First-principles data

r2SCAN gives A-site-ordered perovskite CaMn<sub>3</sub>V<sub>4</sub>O<sub>12</sub> a heat of formation of -2.57 eV/atom.
r2SCAN gives K<sub>3</sub>Mg<sub>4</sub>H<sub>12</sub> in Im-3m a calculated density of 1.52 g/cm3, an energy above the convex hull of competing phases of 149 meV atom⁻¹, an atomisation energy per atom of 2.15 eV/atom and a DOS(E<sub>F</sub>) of 0.26 per eV per atom.
r2SCAN predicts that CsCoH<sub>8</sub> in I-4m2 has a magnetic moment per atom of 0.00 μ_B/atom.
r2SCAN gives Mn<sub>4</sub>Ir<sub>4</sub>H in P4/mmm a magnetic moment per atom of 0.00 μ_B/atom.
r²SCAN0 gives Li2CO3 in Cc a volume of 8.9 A^3/atom. In the lab, Li2CO3 (C2/c) shows a volume of 9.88 Å³/atom (diffraction).
r2SCAN predicts that SrCuN in P42/mmc has a calculated density of 5.28 g/cm3, an atomisation energy per atom of 4.01 eV/atom and a DOS(E<sub>F</sub>) of 0.021 per eV per atom.
r²SCAN+rVV10 gives KPtTl<sub>2</sub> in R-3m a heat of formation of -0.16 eV/atom.
r²SCAN+U gives AgTiF<sub>6</sub> in P-1 a heat of formation of -2.75 eV/atom.
r2SCAN gives MnVO<sub>3</sub> in Cc a maximum local magnetic moment of 3.35 μ_B, a saturation magnetisation μ_0M_s of 0.00 T and an energetic preference for ferromagnetism over the lowest-lying alternative ordering of -14 meV per magnetic atom.
PBE+U predicts that Fe2GeO5 in I41/amd has a calculated density of 4.39 g/cm3.
G₀W₀@HSE06 predicts that Rb2Sr2NF3 in R-3m (start: HSE06) has a smallest direct quasiparticle gap from G0W0 on top of HSE06 of 3.23 eV and a G0W0 offset of the lowest direct gap above the band gap (HSE06 starting point) of 0.12 eV.
PBEsol predicts that La<sub>13</sub>Sm<sub>3</sub>Mg<sub>4</sub>Cu<sub>4</sub> in R3m has a ΔE(f → empty bands) in the Hubbard-I limit of 5.5 eV.
HSE06+D3 predicts that NbSe2Br2 in P-1 has a volume of 24.5 A^3/atom. When it is measured, the volume is 26.08 Å³/atom (diffraction).
r2SCAN gives Li<sub>3</sub>FeN<sub>2</sub> (lithium iron nitride) in Ibam a computed direct gap E<sub>g</sub>^dir of 1.81 eV.
r²SCAN+rVV10 predicts that tetragonal Na<sub>2</sub>ZnSnS<sub>4</sub> has a calculated density of 3.11 g/cm3, an energy above the convex hull of competing phases of 48 meV atom⁻¹ and an atomisation energy per atom of 3.45 eV/atom.
r²SCAN+rVV10 predicts that alpha-bismuth niobate has a magnetic moment per atom of 0.00 μ_B/atom.